{"compound": "orthorhombic Zr3N4", "method": "r2SCAN meta-GGA", "volume [Å³ per atom]": 12.4, "measured": "Zr3N4 (I-43d): volume = 10.94 Å³/atom (diffraction)"}